Calculations on LiPrPtSn (F-43m) with DFT (r2SCAN) yield a volume per atom of 20.3 Å³/atom.
With DFT (PBE), we obtain for LiMgPdGe (F-43m) a calculated VBM–CBM gap of 0.00 eV.
With r2SCAN+rVV10, we obtain for Au1 Te4 Tl1 (P2/c) a calculated VBM–CBM gap of 0.00 eV.
Calculations on Fe1 O6 W1 Zn2 (P1) with r2SCAN+U yield a volume per atom of 10.9 Å³/atom.
Calculations on As2 Co3 O6 (I-43m) with r2SCAN+U yield a net magnetization of 0.00 μB/atom.
Calculations on Cl7 Cs1 Nb2 (Fdd2) with hybrid DFT (HSE06) yield a highest magnetic moment on any atom of 0.82 μB and a saturation magnetization of 0.00 T.
With DFT (PBE), we obtain for LiMgPdSn-type TiFeCoAl a calculated density of 6.44 g/cm^3 and an atomisation energy per atom of 5.24 eV atom⁻¹.
With DFT (PBE), we obtain for Nb2O2F3 (C2/c) a volume per atom of 13.3 Å³/atom. Experiment gives it a volume of 12.79 Å³/atom (296 K, diffraction).
Calculations on Nd2Hf2O7 (Fd-3m) with DFT (r2SCAN) yield a calculated density of 8.28 g/cm^3 and a formation energy with respect to competing phases of -65 meV per atom. In the lab, Nd2Hf2O7 (Fd-3m) shows a density of 8.38 g/cm³.
Calculations on Lu3NS3 (R3c) with DFT (r2SCAN) yield a net magnetization of 0.00 μB/atom.
Calculations on Ga2 Ge1 Re1 (P4_2/mnm) with DFT (PBE) yield a calculated density of 8.79 g/cm^3 and an atomisation energy per atom of 4.28 eV atom⁻¹.
Calculations on Al1 Ge3 La2 Mn2 (I-4m2) with DFT (r2SCAN) yield a net magnetization of 0.00 μB/atom.